rhombohedral ordered In₀.₅Ga₀.₅AlO₃ in R3, #146, biaxially strained by -1.2% in the (0001) plane
functional: DFT-PBEsol
volume per atom: 10 Å³/atom

cubic CaTiO₃ (calcium titanium trioxide) in Pm-3m, #221, lattice fixed to that of PbTiO₃
functional: DFT (r2SCAN)
remark: doubtful
hole conductivity effective mass (directional harmonic mean): 1.210 m₀

orthorhombic ZrOHCl in Pmm2, #25
functional: DFT-PBE
volume per atom: 14 Å³/atom

tetragonal ordered Zr₀.₅Ti₀.₅O₂ in I-4m2, #119, +2.4% strain along [110], no Poisson relaxation
functional: DFT (LDA)
E(ε) − E(0): 5.874 meV/atom
uniaxial tensile stress (negative in compression): 6.656 GPa

trigonal SnPtS₄ in P-3m1, #164, biaxially strained by +2% in the (0001) plane
functional: hybrid DFT (HSE06)
calculated lowest direct bandgap: 1.859 eV

tetragonal ScGaAlN₃ in I4mm, #107
functional: DFT-PBE
hole conductivity effective mass (directional harmonic mean): 0.327 m₀

rhombohedral Li₃Ni₃AgO₈ in R-3m, #166, biaxially strained by +3% in the (0001) plane
functional: SevenNet-l3i5 (machine-learned potential)
E(ε) − E(0): 10.10 meV/atom
half-trace of the in-plane stress tensor (compression negative): 5.331 GPa

trigonal Ga₃B₃N₅As in P3m1, #156, biaxially strained by -2.4% in the (0001) plane
functional: PBE+D3(BJ)
calculated E_gap: 0.0 eV

orthorhombic tridymite (silicon(IV) oxide) in C222₁, #20
functional: AM05
remark: without LO-TO splitting
maximum zone-center phonon frequency (no LO-TO splitting): 1209 cm-1
measured: SiO2 (P42/mnm): highest zone-centre phonon 966.2 cm⁻¹ (Raman)

rhombohedral MgSiO₃ (magnesium metasilicate) in R3c, #161, -0.8% axial strain in the [1-100] direction
functional: DFT-PBEsol
volume per atom: 8 Å³/atom
measured: unstrained MgSiO3 (Pbca): volume 10.42 Å³/atom (diffraction)

ordered WSe₁.₅Te₀.₅, two-dimensional (2D) nanosheet, uniaxial ΔL/L_0 = +3% along the in-plane direction orthogonal to a shortest lattice vector
functional: PET-OMat-S (machine-learned potential)
E(ε) − E(0): 8.531 meV/atom
2D uniaxial stress σ (positive in tension): 2.732 N/m

trigonal Al₂NAs in P3m1, #156
functional: r2SCAN+D3(BJ)
remark: doubtful: it includes the strain energy of another functional's geometry
formation enthalpy: -0.6 eV atom⁻¹

cubic Pd (palladium) in Fm-3m, #225
functional: CHGNet 0.3.0 (machine-learned potential)
G_Hill: 30.66 GPa
VRH-averaged elastic modulus E: 86.48 GPa
elastic modulus C11: 183.1 GPa
elastic modulus C12: 150.3 GPa
elastic modulus C44: 46.64 GPa
ν (Hill average): 0.411
measured: shear modulus 50 GPa (fcc, 293 K), Young's modulus 124 GPa (298 K), C11 227 GPa (cubic, single crystal, 298 K, adiabatic), C12 176.1 GPa (0 K, adiabatic), C44 71.73 GPa (fcc, single crystal, 300 K, adiabatic), Poisson's ratio 0.39 (296 K, annealed)

monoclinic MnGaTe₂I in P2/m, #10
functional: PET-OMat-S (machine-learned potential)
volume per atom: 32 Å³/atom

Pb5SeTe4 in R-3m, -3% uniaxial strain along [11-20]
functional: LAK
calculated lowest direct bandgap: 1.005 eV

trigonal AgSbSeTe in P3m1, #156, biaxially strained by +2% in the (0001) plane
functional: DFT-PBE
remark: without LO-TO splitting
maximum zone-center phonon frequency (no LO-TO splitting): 138 cm-1

orthorhombic CuCrTiTe₄ in Ima2, #46
functional: BLYP
net magnetization: 0.4 Bohr magnetons per atom

Na2ZnGe in Cmcm
functional: DFT-PBE
volume per atom: 24 Å³/atom
measured: volume 23.45 Å³/atom (167 K, diffraction)

monoclinic Hf₃SiO₈ in P2/m, #10, under an applied pressure of 8 GPa
functional: DFT-PBEsol
calculated E_gap: 3.1 eV

cubic Cs₂AgBiBr₆ (caesium silver bismuth bromide) in Fm-3m, #225, biaxially strained by -2.4% in the (001) plane
functional: DFT-PBE
E(ε) − E(0): 5.387 meV/atom
half-trace of the in-plane stress tensor (compression negative): -1.025 GPa

tetragonal ordered Ge₀.₅Si₀.₅S₂ in I-4, #82, +1.2% axial strain in the [110] direction
functional: RPBE
E(ε) − E(0): 0.096 meV/atom
uniaxial tensile stress (negative in compression): 0.275 GPa

GaGe₂SbS₅, two-dimensional (2D) nanosheet, lattice fixed to that of ScGe₂SbS₅
functional: RPBE
remark: doubtful
IP: 5.6 eV

Cu3Au-type Pt₃Sn
functional: DFT (r2SCAN)
elastic modulus C44: 74.61 GPa
ν (Hill average): 0.364
longitudinal sound speed in the polycrystalline material: 4.181 km/s
v_t (polycrystal): 1.933 km/s
elastic Debye temperature θ_D: 255.4 K

hexagonal La₃TiO₆ in P-62m, #189
functional: SevenNet-l3i5 (machine-learned potential)
remark: without LO-TO splitting
maximum zone-center phonon frequency (no LO-TO splitting): 578 cm-1

orthorhombic MgSiN₂ (magnesium silicon nitride) in Ima2, #46
functional: DFT-PBE
density ρ: 2.787 g/cm³
average nearest-neighbor distance: 1.807 Å
unit cell dimension a: 5.331 Å
lattice parameter b: 7.111 Å
unit-cell parameter c: 5.055 Å
average distance from the Si site to its 4 nearest neighbors: 1.745 Å
measured: MgSiN2 (Pna21): density 3.12 g/cm³ (X-ray density, X-ray powder diffraction)

trigonal ordered K₁.₅Na₀.₅SeO₃ in P-3, #147
functional: MS2
hole conductivity effective mass (directional harmonic mean): 2.321 m₀

rhombohedral AlH₃ (aluminium hydride) in R-3c, #167, biaxially strained by -0.75% in the (10-10) plane
functional: revPBE
E(ε) − E(0): 0.879 meV/atom
half-trace of the in-plane stress tensor (compression negative): -0.758 GPa

CsInCl4 in P42/nmc, -2.25% biaxial strain in the (001) plane, other dimensions held
functional: DFT-PBEsol
average electron effective mass: 0.56 m₀

cubic perovskite yttrium monoaluminate, under an applied pressure of 10 GPa
functional: DFT-PBEsol
volume per atom: 9 Å³/atom
measured: YAlO3 (P63/mmc) at ambient pressure: volume 12.34 Å³/atom (diffraction)

zinc-blende gallium monoarsenide in F-43m, #216, biaxially strained by -1.5% in the (001) plane
functional: GFN1-xTB (tight binding)
volume per atom: 24 Å³/atom
measured: unstrained GaAs (F-43m): volume 22.59 Å³/atom (diffraction)

orthorhombic Al₃PAs₂ in Imm2, #44
functional: PET-OMAD-S (machine-learned potential)
formation enthalpy: -0.5 eV atom⁻¹

tetragonal HfVCd in I4mm, #107
functional: DFT (LDA)
density of electronic states g(E) within roughly 0.2 eV on either side of the Fermi level: 1.014 states/eV per atom
mean Fermi speed: 2.643 10⁵ m/s